Calculated properties

orthorhombic BaIn4O7 (Cmcm)
functional: HSE06 hybrid DFT
calculated direct band gap: 2.31 eV
calculated Eg (with SOC): 2.30 eV

ZnAl2O4 spinel (Fd-3m)
functional: HSE06 hybrid DFT
calculated direct band gap: 5.99 eV
density ρ: 4.62 g/cm^3
decomposition energy ΔEd (compound minus competing phases): -70 meV/atom
experimental value: density 4.6083 g/cm³ (gahnite, spinel, 299 K, X-ray diffraction)

monoclinic Cu2SiSe3 (Cc)
functional: HSEsol
calculated direct band gap: 1.52 eV
calculated Eg (with SOC): 1.48 eV
density ρ: 5.35 g/cm^3
decomposition energy ΔEd (compound minus competing phases): -21 meV/atom
experimental value: density 5.237 g/cm³ (β, monoclinic, X-ray density)

half-Heusler ZrNiSi
functional: HSE06 hybrid DFT
calculated direct band gap: 1.37 eV
calculated Eg (with SOC): 0.99 eV

cubic barium hydride (Fm-3m)
functional: HSEsol
calculated direct band gap: 2.82 eV
density ρ: 3.77 g/cm^3
decomposition energy ΔEd (compound minus competing phases): 43 meV/atom
experimental value: BaH2 (Pnma): density 4.21 g/cm³ (273 K, printed as specific gravity)

hexagonal Ba3Te2O9 (P63/mmc)
functional: HSE06 hybrid DFT
calculated direct band gap: 4.70 eV

triclinic yttrium metaborate (P1)
functional: HSE06 hybrid DFT
calculated direct band gap: 7.14 eV

Ba6Mg11F34 (P-1)
functional: HSE06 hybrid DFT
calculated direct band gap: 9.04 eV

monoclinic Ga8O11F2 (C2/m)
functional: HSE06 hybrid DFT
calculated direct band gap: 2.25 eV
calculated Eg (with SOC): 2.10 eV

CuPt-type In0.5Ga0.5As
functional: HSE06 hybrid DFT
calculated direct band gap: 0.49 eV
calculated Eg (with SOC): 0.36 eV
experimental value: In0.5Ga0.5As (alloy): band gap 0.8 eV (polycrystal, 100 K, direct, n = 5e16 to 2.5e18 cm-3, photoconductivity); In0.5Ga0.5As (alloy, F-43m): band gap 0.75 eV

orthorhombic MgTiN2 (Pnma)
functional: HSE06 hybrid DFT
calculated direct band gap: 1.65 eV

tetragonal Ag2AlBSe4 (I-4)
functional: r2SCAN meta-GGA
calculated direct band gap: 1.85 eV

tetragonal RbAlTe2 (I4/mcm)
functional: HSE06 hybrid DFT
calculated direct band gap: 2.74 eV
calculated Eg (with SOC): 2.35 eV

Li2BiSbSe4 (R-3m)
functional: r2SCAN+rVV10
calculated direct band gap: 1.04 eV

orthorhombic Cs6Li5AlAs2Te2S2 (Pccm)
functional: HSE06 hybrid DFT
calculated direct band gap: 2.44 eV
calculated Eg (with SOC): 2.34 eV

ZrGeO4 (I41/a)
functional: HSE06 hybrid DFT
calculated direct band gap: 5.93 eV

wurtzite-derived zinc antimony nitride
functional: HSE06 hybrid DFT
calculated direct band gap: 0.89 eV
calculated Eg (with SOC): 0.90 eV
experimental value: Zn2SbN3 (alloy, P63mc): band gap 1.55 eV (film, 4.25 K, near-band-edge photoluminescence)

monoclinic K4CuCl5 (P2/c)
functional: HSE06 hybrid DFT
calculated direct band gap: 4.74 eV

monoclinic beryllium phosphate (C2/c)
functional: HSE06 hybrid DFT
calculated direct band gap: 8.71 eV
density ρ: 2.85 g/cm^3
decomposition energy ΔEd (compound minus competing phases): -51 meV/atom

α-calcium nitride
functional: HSE06 hybrid DFT
calculated direct band gap: 2.10 eV
experimental value: band gap 1.55 eV (α, anti-bixbyite)

SrCu2GeSe4 (Ama2)
functional: HSE06 hybrid DFT
calculated direct band gap: 1.85 eV
calculated Eg (with SOC): 1.70 eV

triclinic Bi8In3IrTa3SbO28 (P1)
functional: HSE06 hybrid DFT
calculated direct band gap: 2.31 eV
calculated Eg (with SOC): 1.78 eV
density ρ: 8.83 g/cm^3
decomposition energy ΔEd (compound minus competing phases): 22 meV/atom

Mg4InPTe4 (P21)
functional: HSE06 hybrid DFT
calculated direct band gap: 2.59 eV
density ρ: 3.92 g/cm^3
decomposition energy ΔEd (compound minus competing phases): 38 meV/atom

monoclinic BaMg3Ga2Ge2O10Cl2 (C2)
functional: HSE06 hybrid DFT
calculated direct band gap: 5.63 eV
density ρ: 4.36 g/cm^3
decomposition energy ΔEd (compound minus competing phases): 31 meV/atom

CmTi2O6 (C2/m)
functional: r2SCAN+U
calculated direct band gap: 0.57 eV

Cs8Fe8SnGe15O48 (P1)
functional: r2SCAN+U
calculated direct band gap: 3.52 eV
calculated Eg (with SOC): 3.51 eV

orthorhombic Ag2ZnSiSe4 (I222)
functional: HSE06 hybrid DFT
calculated direct band gap: 1.60 eV

Ag2BiIF4 (Pnma)
functional: HSE06 hybrid DFT
calculated direct band gap: 2.60 eV
calculated Eg (with SOC): 2.49 eV
density ρ: 5.67 g/cm^3
decomposition energy ΔEd (compound minus competing phases): 1 meV/atom

orthorhombic Rb2Pd3S4 (Fmmm)
functional: r2SCANh
calculated direct band gap: 2.16 eV
calculated Eg (with SOC): 2.04 eV
density ρ: 4.58 g/cm^3
decomposition energy ΔEd (compound minus competing phases): -72 meV/atom

monoclinic CuAl2O3(OH) (Cm)
functional: HSE06 hybrid DFT
calculated direct band gap: 4.41 eV

monoclinic CuNi4O5 (C2/m)
functional: r2SCAN+U
calculated direct band gap: 1.48 eV

hexagonal Mg2Sn3O8 (P63mc)
functional: HSE06 hybrid DFT
calculated direct band gap: 4.03 eV
calculated Eg (with SOC): 4.03 eV
density ρ: 5.62 g/cm^3
decomposition energy ΔEd (compound minus competing phases): 64 meV/atom